## K2AgPtO4 [Cmmm]
r2SCAN meta-GGA results
calculated E$_{gap}$: 0.00 eV

## tetragonal Cs$_2$GeF$_6$ [P4$_2$/mnm, #136]
r2SCAN+rVV10 results
calculated E$_{gap}$: 6.67 eV

## hexagonal manganese copper germanide (Mn$_2$Cu$_3$Ge) [P6$_3$/mmc, #194]
r2SCAN meta-GGA results
calculated E$_{gap}$: 0.00 eV

## monoclinic tantalum chloride (TaCl$_4$) [C2/m, #12]
HSE06 hybrid DFT results
calculated E$_{gap}$: 2.11 eV

## Ra2AcNbO6 [R-3]
HSE06 hybrid DFT results
calculated E$_{gap}$: 4.61 eV

## Rb2AgIrBr6 [P-3m1]
HSE06 hybrid DFT results
calculated E$_{gap}$: 2.71 eV

## monoclinic lanthanum copper sulfide (LaCuS$_2$) [P2$_1$/c, #14]
GGA-PBE results
calculated E$_{gap}$: 1.19 eV

## tetragonal AlCd$_2$PN$_4$ [I$\bar{4}$, #82]
r2SCANh results
calculated E$_{gap}$: 2.70 eV

## orthorhombic intermetallic Zr$_3$Os [Cmcm, #63]
r2SCAN meta-GGA results
calculated E$_{gap}$: 0.00 eV

## rhombohedral ordered Ba$_{0.8}$Ca$_{0.2}$S [R$\bar{3}$m, #166]
HSE06 hybrid DFT results
calculated E$_{gap}$: 3.03 eV

## orthorhombic cesium silver chloride (CsAgCl$_2$) [Pna2$_1$, #33]
r2SCAN meta-GGA results
calculated E$_{gap}$: 2.74 eV
measured: CsAgCl2 (Cmcm): band gap = 4.17 eV (powder, UV-vis absorption)

## hexagonal cesium cobalt chloride (CsCoCl$_3$) [P6$_3$/mmc, #194]
GGA-PBE results
calculated E$_{gap}$: 0.00 eV

## orthorhombic rubidium terbium cadmium telluride (RbTbCdTe$_3$) [Cmcm, #63]
HSE06 hybrid DFT results
remark: 4f levels left out
calculated E$_{gap}$: 2.24 eV

## M'-LuTaO4 [P2/c]
GW (G0W0 from r2SCAN) results
calculated E$_{gap}$: 6.35 eV

## YI3 [R-3]
HSE06 hybrid DFT results
calculated E$_{gap}$: 3.67 eV

## rhombohedral intermetallic Zr$_2$Co$_3$Os [R$\bar{3}$m, #166]
r2SCAN meta-GGA results
calculated E$_{gap}$: 0.00 eV

## cubic cesium oxide (Cs$_2$O) [Fm$\bar{3}$m, #225]
HSE06 hybrid DFT results
calculated E$_{gap}$: 2.82 eV
measured: Cs2O (R-3m): band gap = 2.0 eV (n-type)

## Li2C2O4 [P21/c]
HSE06 hybrid DFT results
calculated E$_{gap}$: 5.33 eV

## cubic manganese oxide (Mn$_5$O$_8$) [F$\bar{4}$3m, #216]
GGA-PBE results
calculated E$_{gap}$: 0.00 eV

## tetragonal barium niobium oxide (Ba$_3$Nb$_4$O$_{13}$) [I4/mmm, #139]
HSE06 hybrid DFT results
calculated E$_{gap}$: 1.89 eV

## Ca2Ge [Fm-3m]
HSE06 hybrid DFT results
calculated E$_{gap}$: 1.03 eV

## tetragonal cesium calcium arsenide (CsCaAs) [P4/nmm, #129]
r2SCAN+rVV10 results
calculated E$_{gap}$: 1.91 eV

## orthorhombic intermetallic Ca$_3$HgTl [Pmc2$_1$, #26]
r2SCAN meta-GGA results
calculated E$_{gap}$: 0.00 eV

## BeIn2S4 [I-42m]
HSE06 hybrid DFT results
calculated E$_{gap}$: 2.77 eV